First-principles data

Within DFT (PBEsol), AsNbO4 [P-1] (remark: without LO-TO splitting) is found to have a highest Γ-point phonon frequency of 904 cm^-1.
Sc₃AlO₆ [R3, rhombohedral] was studied in DFT (LDA), where its volume equals 10.4 Å^3/atom.
CuAl [Pm3̄m, cubic] was studied in DFT (PBE) (remark: without LO-TO splitting), where its highest Γ-point phonon frequency equals 239 cm^-1.
Within AM05, Sc₃SnGe [Pm3̄m, cubic] is found to have a heat of formation of -0.42 eV/atom.
Within PET-OMat-S (machine-learned potential), TiMoCr₂ [Fm3̄m, cubic] is found to have a Voigt–Reuss–Hill shear modulus of 53.99 GPa, a Young's modulus (Voigt–Reuss–Hill average) of 148.6 GPa, an elastic constant C11 of 309.7 GPa, an elastic constant C12 of 146.4 GPa, an elastic constant C44 of 40.67 GPa and a Poisson's ratio (Hill) of 0.377.
MnCoPt₄Al₂ [R3̄m, rhombohedral] (pressurized to 15 GPa) was studied in DFT (PBEsol), where its net magnetization equals 0.69 μB/atom.
Within DFT (PBEsol), TiW [P3m1, trigonal] is found to have a DOS within ~0.2 eV of EF of 1.321 states/eV per atom.
Within rev-vdW-DF2, Sn3GeO4 [Cm] (remark: doubtful: the cell's symmetry or starting geometry may have kept it from a lower structure) is found to have a volume of 17.2 Å^3/atom.
ordered Si₁.₅Ge₀.₅C [P3m1, trigonal] was studied in rev-vdW-DF2, where its heat of formation equals 0.11 eV/atom.
Within PET-OMat-S (machine-learned potential), Au3Sn3Si [Cm] is found to have an incompressibility of 64 GPa.
rock-salt niobium carbide was studied in DFT (PBEsol), where its cell length a equals 4.448 Å, its crystal density equals 7.918 g/cm^3, its average distance from each atom to its closest neighbor equals 2.224 Å and its shortest Nb nearest-neighbor distance equals 2.224 Å. As measured, NbC (Fm-3m) has a = 4.469 Å and a density of 7.8 g/cm³ (fcc, pyrolytic deposit).
Within RPBE, Nb₃V₂N₅ [C2/m, monoclinic] (remark: not the ground state) is found to have a net magnetization of 0.21 μB/atom.
SrAl₂Si₂ [P3̄m1, trigonal] (pressurized to 6 GPa) was studied in DFT (PBE), where its DOS within ~0.2 eV of EF equals 0.142 states/eV per atom.
Mn4HgPb [P-6m2] was studied in DFT (PBEsol), where its cell length a equals 4.546 Å, its c-axis lattice parameter equals 5.461 Å, its crystal density equals 10.66 g/cm^3, its average distance from each atom to its closest neighbor equals 2.623 Å, its minimum distance from Hg to its nearest neighbors equals 2.625 Å and its maximum distance from Hg to its first-shell neighbors equals 2.933 Å.
Hf₄GaN₃ [P6₃/mmc, hexagonal] was studied in PET-OMat-S (machine-learned potential), where its Voigt–Reuss–Hill shear modulus equals 118.1 GPa, its Young's modulus (Voigt–Reuss–Hill average) equals 293.4 GPa, its elastic constant C11 equals 344.7 GPa, its elastic constant C12 equals 117.5 GPa, its elastic constant C13 equals 117.9 GPa and its elastic constant C33 equals 311.8 GPa.
FeB-type YNi [Pnma] (-0.8% biaxial strain in the (001) plane) was studied in MACE-MPA-0 (machine-learned potential), where its E(ε) − E(0) equals 0.820 meV/atom and its ⟨σ∥⟩ (tension positive) equals -0.821 GPa.
L10 NiFe [P4/mmm, tetragonal] ([100] axis strained uniaxially by -0.5%) was studied in DFT (LDA), where its DOS within ~0.2 eV of EF equals 0.656 states/eV per atom, its average electron speed at the Fermi level equals 4.362 10⁵ m/s, its spin polarization near EF equals -42.24 % and its largest local spin magnetic moment μ_spin equals 2.576 μ_B. Experiment gives unstrained NiFe (alloy, Fm-3m) an ordered moment of 2.6 μB (for Fe, neutron diffuse scattering).
Within SevenNet-0 (machine-learned potential), MgHfTiO₅ [Amm2, orthorhombic] (remark: without LO-TO splitting) is found to have a highest Γ-point phonon frequency of 723 cm^-1.
Within DFT (PBE), YScInN₃ [P3m1, trigonal] is found to have a Voigt–Reuss–Hill shear modulus of 95.92 GPa, a Young's modulus (Voigt–Reuss–Hill average) of 242.1 GPa, an elastic constant C11 of 328.3 GPa, an elastic constant C12 of 102.7 GPa and an elastic constant C13 of 85.04 GPa.
Within GW (G0W0@PBEsol), rutile titanium dioxide is found to have a computed lowest direct bandgap of 3.357 eV. Experiment gives it a smallest direct gap of 3.2 eV (rutile).
Nb4Al3C6 [P63/mmc] was studied in MACE-MPA-0 (machine-learned potential), where its incompressibility equals 257 GPa.
ZrPtSi [F4̄3m, cubic] (lattice parameters set to TiPtSi values) was studied in DFT (PBEsol), where its Poisson's ratio (Hill) equals 0.363, its aggregate compressional wave velocity VP equals 5.980 km/s, its S-wave velocity of the polycrystalline material equals 2.777 km/s and its elastic-constant Debye temperature TD equals 364.2 K.
Within PET-OMAD-S (machine-learned potential), gamma-zirconium monohydride [P4₂/mmc, tetragonal] is found to have a lowest zone-centre optic mode frequency (negative when imaginary) of 145.2 cm^-1.
Within DFT (PBEsol), NiRu₃Si₈ [Pm3̄m, cubic] is found to have a DOS within ~0.4 eV of EF of 0.471 states/eV per atom.